Simulation summary

Compound; Space group; System; observed; Functional; Remark; Result
TlMg2TaO6; R3; -; -; DFT (r2SCAN); -; net magnetic moment 0.00 μB/atom
cubic CuTi6Ge; Pm-3, no. 200; -; -; r²SCAN with the coupling to phonons; -; Sommerfeld coefficient γ in r2SCAN 10.22 mJ/(mol K²)
Rb2NaAlSb2; Ibam; -; -; a fit to the RPA's screening (on r²SCAN's bands); -; inverse range of the screening 1.07 Å⁻¹
monoclinic Sr4GaCN5; P2_1/c, no. 14; -; Sr4GaCN5 (monoclinic): density 4.532 g/cm³ (150 K, calculated from X-ray cell); DFT (r2SCAN); -; "density 4.52 g/cm³; energy above competing phases -12 meV/atom; cohesive energy 4.66 eV/atom"
rhombohedral CsSbTe2; R-3m, no. 166; -; -; DFT (PBE); -; energy above competing phases 14 meV/atom
SrNdON; P4/mmm; -; -; DFT (r2SCAN); -; formation energy -2.22 eV/atom
cubic AlAuMg; F-43m, no. 216; -; -; DFT (r2SCAN); -; "width of the clear window above the lowest plasmon 0.00 eV; width of the hyperbolic range of photon energy 0.00 eV; chroma C* 18; lightness L* 94; redness a* -5; yellowness b* 17"
monoclinic BeMgBr4; C2/m, no. 12; -; -; r²SCAN+rVV10; -; static dielectric constant 5.5
SnGeO3; R-3; -; -; r²SCAN, with polar phonons by Feynman's polaron; -; "mass of the electrons' large polaron 1.425 mₑ; mass of the holes' large polaron 0.757 mₑ"
orthorhombic BiLi5Se4; Immm, no. 71; -; -; r²SCAN+rVV10; -; volume 21.5 Å³/atom
YNbCo4B4; P4/mmm; -; -; DFT (r2SCAN); -; "width of the hyperbolic range of photon energy 0.00 eV; chroma C* 4; lightness L* 76; redness a* 2; yellowness b* 3; least plasma energy over polarisations 3.71 eV"
cubic AlRu2Sc; Fm-3m, no. 225; -; -; anisotropic Eliashberg theory in r²SCAN; -; superconducting temperature by anisotropic Eliashberg theory in r2SCAN 2.8 K
monoclinic Cu2LaTl3S4; C2/m, no. 12; temperature: 300; -; Boltzmann equation in PET-MAD, on a structure that the potential relaxed and DFT didn't; -; "share of the lattice thermal conductivity that is tunnelling between modes at 300 K by the Boltzmann equation in a learned potential 32 %; share of the heat-carrying phonons' scattering that is by four-phonon collisions at 300 K by the Boltzmann equation in a learned potential 22 %; free path beyond which half of the heat is carried at 300 K by the Boltzmann equation in a learned potential 2.2 nm"
rhombohedral Zr2N2ICl; R3m, no. 160; -; -; r²SCAN+rVV10; or more; "electron mass in the heaviest direction 50 mₑ; hole mass in the heaviest direction 50 mₑ"
orthorhombic Ga2NiY; Cmcm, no. 63; -; -; DFT (r2SCAN); -; "width of the hyperbolic range of photon energy 0.00 eV; chroma C* 15; lightness L* 78; redness a* -3; yellowness b* 14; least plasma energy over polarisations 3.47 eV"
triclinic Al2Fe3Ge3; P-1, no. 2; -; -; DFT (r2SCAN); -; "largest atomic moment 1.54 μB; magnetisation 0.00 T; size of the spin polarisation at Fermi level 0.0 %; lead of parallel spins over the best other order -44.3 meV per magnetic atom"
orthorhombic BiPbO2I; Cmcm, no. 63; -; -; r²SCAN, on the structure from HSE06, of the electrons alone, at long wavelengths; -; "refractive index in r2SCAN 2.482; birefringence in r2SCAN 0.161"
tetragonal Ga3AgAs2Se2; P-4m2, no. 115; -; -; r²SCAN+rVV10; -; net magnetic moment 0.00 μB/atom
orthorhombic CsHBrCl; Pmmn, no. 59; -; -; hybrid DFT (HSE06); -; computed band gap 5.86 eV
rhombohedral NbCo3O6; R3, no. 146; -; -; r²SCAN+rVV10; -; volume 9.9 Å³/atom
rhombohedral PbCa3S4; R-3m, no. 166; -; -; a calculation of effective masses (r²SCAN on HSE06's structure, without spin-orbit coupling); -; "mean hole mass 0.67 mₑ; density-of-states mass of the electrons 1.595 mₑ; electron mass in the lightest direction 0.514 mₑ; electron mass in the heaviest direction 1.353 mₑ; electrons' distance to the next band at their edge 0.33 eV; density-of-states mass of the holes 0.643 mₑ"
scheelite-type YPO4; -; temperature: 600; -; Boltzmann equation in PET-MAD (on a structure that the potential relaxed and DFT didn't); -; "mean lattice thermal conductivity at 600 K by the Boltzmann equation in a learned potential 4.60 W/(m K); lattice thermal conductivity in its best direction at 600 K by the Boltzmann equation in a learned potential 5.30 W/(m K); lattice thermal conductivity in its worst direction at 600 K by the Boltzmann equation in a learned potential 3.10 W/(m K); ratio of the best direction's lattice thermal conductivity to the worst's at 600 K by the Boltzmann equation in a learned potential 1.73; mean lattice thermal conductivity with one isotope of each element at 600 K by the Boltzmann equation in a learned potential 4.60 W/(m K); mean width of the phonons, as a share of their frequency, at 600 K by the Boltzmann equation in a learned potential 2.2 %"
tetragonal Sc4TbS5; I4/m, no. 87; -; -; r²SCAN with the coupling to phonons; -; Sommerfeld coefficient γ in r2SCAN 23.83 mJ/(mol K²)
rhombohedral Cr2NiCuO6; R3, no. 146; -; -; r²SCAN+U; -; "density 5.62 g/cm³; energy above competing phases 37 meV/atom"
orthorhombic Cu2Te2I; Immm, no. 71; -; -; r²SCAN+rVV10, from the optical spectrum; -; plasma energy of the free electrons 5.54 eV
monoclinic WSb2O6; P2_1/c, no. 14; -; WSb2O6 (P-1): volume 14.04 Å³/atom (295 K, diffraction); r²SCAN+rVV10; -; volume 13.7 Å³/atom
rhombohedral CsGaSe2O6; R-3m, no. 166; -; -; DFT (r2SCAN); -; "density 4.53 g/cm³; energy above competing phases -30 meV/atom; cohesive energy 3.97 eV/atom"
LuCuTe2; P21/m; -; -; r²SCAN+rVV10; -; net magnetic moment 0.00 μB/atom
orthorhombic Sn3Sr2Li; Pmmn, no. 59; -; -; r²SCAN+rVV10; -; "highest plasma frequency of any direction 4.66 eV; difference between the highest and the lowest plasma frequency 3.64 eV"
Li6NBr3; R-3; -; Li6NBr3 (Fm-3m): volume 17.59 Å³/atom (diffraction); HSE06+D3; -; volume 16.2 Å³/atom
tetragonal TlNaS2; I4/mcm, no. 140; -; -; DFT (r2SCAN); -; net magnetic moment 0.00 μB/atom
monoclinic Nb2MgPb3O9; C2/m, no. 12; -; -; DFT (r2SCAN); -; energy above competing phases 39 meV/atom